Computed values

With GGA-PBEsol, we obtain for MgZrCo [Cmcm] a volume per atom of 18.0 Å^3/atom.
With r²SCAN+rVV10, we obtain for HgZn3Se3Te [P3m1] a volume per atom of 25.3 Å^3/atom.
With r²SCAN, we obtain for K2TlAsCl6 [R3] (+1.6% (11-20) biaxial strain) a volume per atom of 31.9 Å^3/atom.
With r²SCAN+D3(BJ)-ATM+SOC, we obtain for Ag2ZnSiS4 [I-42m] a volume per atom of 20.5 Å^3/atom.
Calculations on VMn2 [I4/mmm] with r²SCAN yield a volume per atom of 11.3 Å^3/atom.
Calculations on AlMoSiN [P63mc] with MACE-MPA-0 (machine-learned potential) yield a volume per atom of 12.0 Å^3/atom.
Calculations on PdNi2Cd3 [P4/mmm] with AM05 (remark: doubtful: it relaxed to a cell whose proportions differ from the given one's by over 8%) yield a volume per atom of 14.9 Å^3/atom.
With LDA, we obtain for ScSb3Se4S2 [Pm] a volume per atom of 24.2 Å^3/atom.
Calculations on ZrRuGa [Imma] with PET-OMat-S (machine-learned potential) yield a volume per atom of 16.8 Å^3/atom.
With r²SCAN, we obtain for TaWGe2Si2 [C2/m] a volume per atom of 14.7 Å^3/atom.
Calculations on MgCd2Zn2O5 [Imm2] with PET-OMat-S (machine-learned potential) yield a volume per atom of 14.1 Å^3/atom.
With r²SCAN+D3(BJ), we obtain for LaPtI [P-3m1] (+1.5% (0001) biaxial strain) a volume per atom of 32.9 Å^3/atom.
Calculations on Ga4PAs2Sb [R3m] with LDA yield a volume per atom of 22.9 Å^3/atom.
With HSE06+D3(BJ), we obtain for WVS3Se [P3m1] (+0.5% (0001) biaxial strain) a volume per atom of 17.2 Å^3/atom.
Calculations on OsIr7 [Fm-3m] with HSE06 yield a volume per atom of 14.0 Å^3/atom.
Calculations on TiAuAl [I4mm] with GGA-PBEsol yield a volume per atom of 15.9 Å^3/atom.
With PET-OMat-S (machine-learned potential), we obtain for InAlS2 [I4/mcm] a volume per atom of 23.7 Å^3/atom.
Calculations on Ge2S3 [R-3m] with r²SCAN+rVV10+SOC yield a volume per atom of 19.2 Å^3/atom.
Calculations on SrS2 [I4/mcm] (P = 1.5 GPa) with PET-MAD-S 1.6 (machine-learned potential) yield a volume per atom of 23.4 Å^3/atom.
With GGA-PBEsol, we obtain for In4AlN3Sb2 [Cm] a volume per atom of 20.7 Å^3/atom.
Calculations on Sc2InAl2N5 [C2/m] (+1% (001) biaxial strain) with GGA-PBEsol yield a volume per atom of 10.5 Å^3/atom.
Calculations on PtAgCuAl3 [Pmm2] with HISS yield a volume per atom of 17.3 Å^3/atom.
With SOGGA, we obtain for Ge3PbC4 [Pm] a volume per atom of 14.4 Å^3/atom.
With LDA, we obtain for SnSe [R-3m] a volume per atom of 26.6 Å^3/atom. When SnSe (Fm-3m) is measured, the volume is 27.27 Å³/atom (diffraction).
Calculations on Cu2Ga2STe3 [C2] with r²SCAN yield a volume per atom of 24.9 Å^3/atom.
Calculations on Sr2Zn4AlGaGe2 [Amm2] with GGA-PBEsol (remark: doubtful: it relaxed to a cell whose proportions differ from the given one's by over 8%) yield a volume per atom of 19.7 Å^3/atom.
With rVV10, we obtain for SNF [P-421c] (P = 1 GPa) a volume per atom of 13.9 Å^3/atom.
Calculations on CoNi2IrAl4 [Pmmm] with SOGGA yield a volume per atom of 12.0 Å^3/atom.
With HSE06, we obtain for KYS2 [R-3m] (+1% (11-20) biaxial strain) a volume per atom of 26.3 Å^3/atom. In experiments on unstrained KYS2 (R-3m), the volume is 25.54 Å³/atom (293 K, diffraction).
With MACE-MPA-0 (machine-learned potential), we obtain for Nb7Au [P4/mmm] (at 8 GPa) a volume per atom of 17.4 Å^3/atom.
With PET-OMat-S+D3(BJ) (machine-learned potential), we obtain for BaIn2TeSe3 [C2] (-2% (100) biaxial strain) a volume per atom of 31.5 Å^3/atom.
Calculations on TiO3 [P63/mmc] with LDA yield a volume per atom of 13.5 Å^3/atom.